Formula & Space group & Case & Method & Remark & Result & observed \\
\hline
niobium diarsenide & #12 & Zn-for-As substitution (8-fold site), sublattice concentration 1/24 & DFT-r2SCAN & - & substitution energy E_sub 2.20 eV & - \\
WTa5 (110) & #123 & film 9.2 angstroms in thickness & DFT-PBEsol & - & electron work function 4.83 eV & - \\
Al5Mn2Y & #139 & neutral Mn vacancy, supercell size: 32 atoms & DFT-r2SCAN & - & density of states within about 0.4 eV of the Fermi energy 0.422 states/eV per atom; spin polarisation near the Fermi level -27.57 %; M_tot per cell 21.93 μ_B; highest spin magnetic moment among all atomic sites 3.337 μ_B & - \\
Al3InP3As & #25 & Ge-for-P substitution (site 3 of 3), sublattice concentration 1/12 & DFT-PBEsol & - & theoretical largest eigenvalue gap in the neighborhood of the Fermi level 0.992 eV; theoretical electronic gap between occupied and empty levels 0.000 eV & - \\
FeCo4Pt & - & (10-10) film, about 10 Å thick, with Mn for the outermost Co & DFT-r2SCAN & - & electron work function 3.77 eV & - \\
PbSnSeTe & #119 & - & DFT-HSE06 & doubtful: it includes the strain energy of another functional's geometry & alloy formation enthalpy from the I41/amd parent compounds Pb2SeTe and Sn2SeTe 5.533 meV atom⁻¹ & - \\
Hf2YBa3O9 & #164 & neutral Ba vacancy (site 2 of 2), supercell size: 30 atoms & r²SCAN+rVV10 & - & density of states within about 0.4 eV of the Fermi energy 0.856 states/eV per atom & - \\
Cd2Re3Mn3Ge4 & #65 & - & HISS & - & total magnetic moment per atom 0.94 μB per atom & - \\
Ba8Sb5Te & I-4 & neutral Ba vacancy (site 1 of 2), 28-atom cell & DFT-r2SCAN & - & density of states within about 0.4 eV of the Fermi energy 0.849 states/eV per atom & - \\
fcc palladium (111) & - & film 8.9 angstroms in thickness & DFT (LDA) & - & electron work function 5.70 eV & work function = 5.67 eV ((111) face, from a review of measurements) \\
Hf3V2Ge3 & P63/mcm & - & DFT-PBEsol & - & density of states within about 0.4 eV of the Fermi energy 0.628 states/eV per atom & - \\
barium zirconate & #167 & Sb-for-Zr substitution, sublattice concentration 1/6 & r²SCAN+rVV10 & - & M_tot per cell 1 μ_B; highest spin magnetic moment among all atomic sites 0.227 μ_B & - \\
PbCdEu (11-20) & #186 & film 10.0 angstroms in thickness & DFT-HSE06 & doubtful: it includes the strain energy of another functional's geometry & E_surf 0.72 J/m² & - \\
RhRuCaAs2 & #119 & - & PET-OMAD-S (machine-learned potential) & doubtful: it relaxed to a cell whose proportions differ from the given one's by over 8% & V/N 17.7 Å3/atom & - \\
InZr2N (001) & #63 & film 6.9 angstroms in thickness & r²SCAN+SOC & - & density of states within about 0.2 eV of the Fermi energy 0.647 states/eV per atom & - \\
radium telluride & - & (110) film, about 13 Å thick, with strontium in place of the outermost radium & DFT-HSE06 & - & electron affinity 2.64 eV & - \\
ordered In0.4Al0.6As & #8 & neutral antisite In on the Al sublattice (site 3 of 3), 30-atom cell, chemical potentials of the pure elements & DFT-r2SCAN & - & defect formation energy 0.52 eV & - \\
GaAg2Ca4 (10-11) & #166 & film 8.8 angstroms in thickness & r²SCAN+rVV10 & - & electron work function 2.78 eV & - \\
Sr2ScAgTe4 & P2/m & - & optB88-vdW & - & theoretical band gap E_g 0.21 eV & - \\
RhHfGe (10-10) & #189 & film 11.3 angstroms in thickness & PET-OMat-S (machine-learned potential) & - & E_surf 2.03 J/m² & - \\
AuBa2Si & #160 & neutral Au vacancy, supercell size: 28 atoms & HSEsol & - & density of states within about 0.4 eV of the Fermi energy 0.562 states/eV per atom & - \\
ZnCuPt2 & #166 & neutral Pt vacancy, 36-atom cell, chemical potentials of the pure elements & DFT-HSE06 & doubtful: it includes the strain energy of another functional's geometry & defect formation energy 1.67 eV & - \\
SnAgLu & #189 & - & WC & - & density of states within about 0.4 eV of the Fermi energy 0.197 states/eV per atom & - \\
ZnMg6CaO8 & #123 & neutral Li in an interstitial position, supercell size: 32 atoms & HLE17 & doubtful & M_tot per cell 0.111 μ_B; highest spin magnetic moment among all atomic sites 0.041 μ_B & - \\